Calculated properties

Within GGA-PBEsol, Hf6N5 (C2/m) is found to have a formation energy of -1.7 eV/atom. Within r²SCAN, Y8Ge5Se (I-4) is found to have a largest atomic moment of 0.12 μB, a magnetisation of 0.07 T, a size of the spin polarisation at Fermi level of 75 % and a lead of parallel spins over the best other order of 5 meV per magnetic atom. Within HSE, RbLaF4 (Pnma) is found to have a lattice thermal conductivity in its best direction at 300 K by the Boltzmann equation in HSE06 of 2.27 W/(m K). MnPt8 (I4/mmm) was studied in r²SCAN, where its calculated band gap equals 0.0 eV. Within ensemble Monte Carlo (on r²SCAN's valleys corrected by HSE06), wurtzite-stannite Cu2CdGeS4 (Pmn21) is found to have a fall of the electrons' velocity between the field of its maximum and twice that field of 25 %, a maximum drift velocity of electrons of 1.60 10⁷ cm/s, a field at which electrons reach 90% of their maximum velocity of 22 kV/cm, an electron mobility along the field by Monte Carlo of 970 cm²/(V s), a field at the electrons' peak velocity of 32 kV/cm and a mean energy of electrons at 100 kV/cm of 0.535 eV. Within r²SCAN+rVV10, InAlSb2 (P-4m2) is found to have a lattice thermal conductivity along a at 300 K by the Boltzmann equation in r2SCAN of 17.39 W/(m K), a lattice thermal conductivity along b at 300 K by the Boltzmann equation in r2SCAN of 17.39 W/(m K), a lattice thermal conductivity along c at 300 K by the Boltzmann equation in r2SCAN of 13.75 W/(m K), a free path beyond which half of the heat is carried at 300 K by the Boltzmann equation in r2SCAN of 233.4 nm, a mean lattice thermal conductivity with one isotope of each element at 300 K by the Boltzmann equation in r2SCAN of 16.30 W/(m K) and a share of the heat-carrying phonons' scattering that is by four-phonon collisions at 300 K by the Boltzmann equation in r2SCAN of 17.6 %. Within QSGW with the vertex, CsYHgSe3 (Cmcm) is found to have a band gap by QSGW with the vertex of 3.09 eV and a least direct gap by QSGW with the vertex of 3.09 eV. As measured, it has a band gap of 2.54 eV (orthorhombic, single crystal, (001) face, measured on (001) crystal face) and a band gap of 2.54 eV (single crystal, (001) face, single-crystal optical absorption). beta-magnesium silicide was studied in HSE, where its magnetic moment equals 0.0 μB/atom. Within r²SCAN, PbSc4Te3 (I4/mmm) is found to have a formation energy of -1.1 eV/atom. Within Boltzmann equation in r²SCAN+U, CrZrO4 (C2/c) is found to have a share of the lattice thermal conductivity that is tunnelling between modes at 300 K by the Boltzmann equation in r2SCAN+U of 8.87 % and a mean width of the phonons, as a share of their frequency, in r2SCAN+U at 300 K of 2.4 %. Within phonons at Γ and the response to a field (r²SCAN+rVV10), Cd2ZnTe3 (Cc) is found to have a static permittivity, as AMSET was given it of 10.5 and a polar phonon's effective energy of 22 meV. Ag2BeSiTe4 (I-42m) was studied in r²SCAN, where its magnetic moment equals 0.0 μB/atom. The (105) surface of Y3GeTe2 (Immm) was studied in r²SCAN+rVV10, where its surface energy equals 0.8 J/m2. arsenopyrite-type RuSbTe (P21/c) was studied in r²SCAN, where its formation energy equals -0.4 eV/atom. ZrTi2 (P6/mmm) was studied in r²SCAN, where its bulk modulus equals 96 GPa. LiGe3SbTe5 (R3m) (temperature: 600, bands: hse06, carriers: holes, doping: 19) was studied in strained cells' stresses (r²SCAN+rVV10), where its longitudinal modulus, as AMSET was given it equals 66 GPa.